Computed values

[r2SCAN] BAlSb₂ (space group R3m), (11-20) face, d_slab = 8.1 Å: CBM depth below vacuum = 4.4 eV
[optB86b-vdW] In₂GaTe₂Se (space group P3m1), Pb_{In} (next to 6 Te), dopant: Pb, 25%: electronic density of states near the Fermi level (within about 0.4 eV) = 0.342 states/eV per atom
[CHGNet 0.3.0 (machine-learned potential)] GeSc2Te4 (space group I-4m2): volume per atom = 29 A^3/atom
[optB88-vdW] ScTaB4 (space group Pmmm), neutral Sc-on-Ta antisite, 24-atom cell, from the pure elements (remark: doubtful: it includes the strain energy of another functional's geometry): formation energy = -0.3 eV
[PBE] B2 IrAl (space group Pm-3m) (remark: doubtful): electronic density of states near the Fermi level (within about 0.4 eV) = 0.252 states/eV per atom
[HSE06@PBE] ordered InSe₀.₅S₀.₅ (space group P6₃mc), atomically thin sheet, 1-layer slab: calculated band gap = 2.4 eV
[r2SCAN] fluorite-type PtAl2 (space group Fm-3m), (110) surface, 12.6 Å film: calculated band gap = 0.0 eV; vs measured: bulk PtAl2 (Fm-3m): band gap = 0 eV (a metal, no gap)
[PBEsol] Ga₂AlAs₃ (space group P3m1), Ge_{As} (next to 3 Al and 1 Ga), on 1 of 12 sublattice sites: energy of substitution = 1.6 eV
[r2SCAN] ZrLi (space group P4/nmm): electronic density of states near the Fermi level (within about 0.4 eV) = 0.653 states/eV per atom
[PBE+rVV10L] InAlN2 (space group I-42d), (110) surface, 6.6 Å film: CBM depth below vacuum = 4.3 eV
[PBEsol] ordered In₀.₅Ga₀.₅TlSe₂ (space group P2/m), (110) face, d_slab = 6.8 Å: ionisation energy = 5.5 eV
[LDA] ScInN2 (space group C2/m) (remark: doubtful): electron effective mass = 0.63 m_e
[PBE] copper: electronic density of states near the Fermi level (within about 0.4 eV) = 0.275 states/eV per atom
[SCAN] MoSSe (space group P-3m1): calculated width of the largest electronic gap close to EF = 0.827 eV, calculated occupied-unoccupied gap = 0.827 eV; vs measured: MoSSe (Janus 1H monolayer, P3m1): optical gap = 1.75 eV (monolayer, 77 K, photoluminescence)
[r2SCAN] Zr₂Au₃In₃ (space group P-4m2): volume per atom = 20 A^3/atom
[PBE] ordered Cd₀.₂Zn₀.₈S (space group R3m), (11-20) face, d_slab = 3.8 Å (remark: doubtful: it includes the strain energy of another functional's geometry): surface energy = 0.4 J/m^2
[LAK] SnSi₃CGe₃ (space group Pmm2), Si_{Sn}⁰, 32-atom supercell, referenced to the pure elements (remark: doubtful: it includes the strain energy of another functional's geometry): formation energy = -1.0 eV
[SevenNet-0 (machine-learned potential)] W₃Ge₂Si₄ (space group Fmm2): frequency of the lowest Γ-point optical mode (negative values denote imaginary frequencies) = 67.63 cm⁻¹
[vdW-DF-cx] ordered W₀.₅Mo₀.₅S₀.₅Se₁.₅ (space group Pmn2₁), Va_{Se}⁰ (site 3 of 3), calculated in a cell of 24 atoms: calculated width of the largest electronic gap close to EF = 0.249 eV, calculated occupied-unoccupied gap = 0.249 eV
[PBE] ordered W₀.₇₅Mo₀.₂₅Se₁.₇₅Te₀.₂₅ (space group P3m1), Va_{Se}⁰ (site 6 of 7), calculated in a cell of 36 atoms: calculated width of the largest electronic gap close to EF = 0.334 eV, calculated occupied-unoccupied gap = 0.123 eV
[rSCAN] BaGe5 (space group Imma), (110) surface, 8.4 Å film (remark: doubtful: it includes the strain energy of another functional's geometry): surface energy = 0.6 J/m^2
[PBEsol] NaBiSSe (space group R3m), Zn_{Na}, on 1 of 7 sublattice sites: cell parameter a = 4.100 Å, cell length c = 20.29 Å, doped-site bond distance d_avg, averaged over the 6 nearest neighbours = 2.852 Å, ΔV/V (per-atom volumes) = -1.072 %
[PBEsol] LiCdPtSn (space group F-43m): electronic density of states near the Fermi level (within about 0.4 eV) = 0.257 states/eV per atom
[PBEsol] Na₃BiO₄ (space group P2/c): calculated width of the largest electronic gap close to EF = 2.208 eV, calculated occupied-unoccupied gap = 1.146 eV; vs measured: band gap = 2.61 eV (monoclinic, powder)